At the HSE06 level, Au3VSe4 (space group P-43m) (-0.75% biaxial strain in the (110) plane) shows an atomic volume of 27.5 Å3/atom. According to HSE06, CaNiC2 (space group Amm2) has an atomic volume of 12.5 Å3/atom. At the TM level, MoV (space group Pm-3m) shows an atomic volume of 14.3 Å3/atom. At the PBEsol level, BiO2 (dibismuth tetroxide) (space group No. 15) (-1.6% [100] uniaxial strain) shows an atomic volume of 14.0 Å3/atom. In the lab, unstrained BiO2 (C2/c) shows a volume of 13.98 Å³/atom (diffraction). According to r2SCAN+D3(BJ), SeS2 (space group C2) (+0.5% uniaxial strain along [010]) has an atomic volume of 25.6 Å3/atom. At the r2SCAN+D3(BJ) level, HfMoCN (space group No. 31) shows an atomic volume of 11.4 Å3/atom. At the r2SCAN level, LaCu2Al3 (space group P6/mmm) shows an atomic volume of 17.6 Å3/atom. At the r2SCAN level, CsCaSb (space group No. 129) shows an atomic volume of 43.9 Å3/atom. At the HSE06 level, MgB2SiO6 (space group R-3) shows an atomic volume of 8.2 Å3/atom. According to HISS, PbAl2S4 (space group No. 97) has an atomic volume of 23.0 Å3/atom. At the r2SCAN level, LaRuZnB2 (space group No. 119) shows an atomic volume of 15.1 Å3/atom. At the HSE06 level, Fe3Ni (space group No. 194) (remark: not the ground state) shows an atomic volume of 12.3 Å3/atom. According to r2SCAN, BaSrCdB2O6 (space group Cm) has an atomic volume of 13.0 Å3/atom. At the r2SCAN level, orthorhombic MgSiN2 (space group Pna21) (+1.6% biaxial strain in the (001) plane) shows an atomic volume of 10.8 Å3/atom. According to HSE06, ZnGa2Se4 (space group P-42m) has an atomic volume of 24.3 Å3/atom. At the PET-OMat-S+D3(BJ) (machine-learned potential) level, Hg3Se2Te (space group No. 5) shows an atomic volume of 27.6 Å3/atom. According to SevenNet-l3i5 (machine-learned potential), B2 TiRu (-1.5% [111] uniaxial strain) has an atomic volume of 14.6 Å3/atom. When unstrained TiRu (Pm-3m) is measured, the volume is 14.47 Å³/atom (diffraction). At the PBEsol+D3 level, zinc-blende gallium monoarsenide (under biaxial strain of +2% in the (110) plane) shows an atomic volume of 23.4 Å3/atom. In experiments on unstrained GaAs (F-43m), the volume is 22.59 Å³/atom (diffraction). According to r2SCAN, ZrTi3N4 (space group No. 47) has an atomic volume of 10.2 Å3/atom. At the SCAN level, Cu2Al3 (space group No. 164) shows an atomic volume of 14.3 Å3/atom. According to r2SCAN, TlSiP (space group No. 160) has an atomic volume of 24.6 Å3/atom. According to r2SCAN, CrB-type yttrium monosilicide (under biaxial strain of +3% in the (100) plane) has an atomic volume of 22.6 Å3/atom. According to r2SCAN+SOC, RhAlCu4 (space group No. 123) has an atomic volume of 12.2 Å3/atom. At the MACE-MPA-0 (machine-learned potential) level, NbPt4 (space group I4/m) shows an atomic volume of 16.0 Å3/atom. At the rigid-ion Morse (force field) level, ZrTiGe2O8 (space group Immm) (at 10 GPa) shows an atomic volume of 10.2 Å3/atom. At the r2SCAN level, Al4PAsSb2 (space group P-4m2) shows an atomic volume of 25.3 Å3/atom. According to r2SCAN, Cu2ZnIn2Se4S (space group No. 8) has an atomic volume of 23.5 Å3/atom. According to PET-MAD-S 1.6 (machine-learned potential), Fr2AgAu5S4 (space group P-1) (remark: doubtful: it relaxed to a cell whose proportions differ from the given one's by over 8%) has an atomic volume of 30.9 Å3/atom. According to PBEsol, trigonal lithium metaniobate (under biaxial strain of +2% in the (0001) plane) has an atomic volume of 10.8 Å3/atom. In the lab, unstrained LiNbO3 (R3c) shows a volume of 10.62 Å³/atom (diffraction). At the LDA level, MgTl2Se4 (space group No. 111) shows an atomic volume of 27.3 Å3/atom. According to HISS+SOC, Hf2ZrTe3H6 (space group Cm) has an atomic volume of 13.8 Å3/atom. According to GFN1-xTB (tight binding), In2Al2P3As (space group No. 156) has an atomic volume of 23.7 Å3/atom.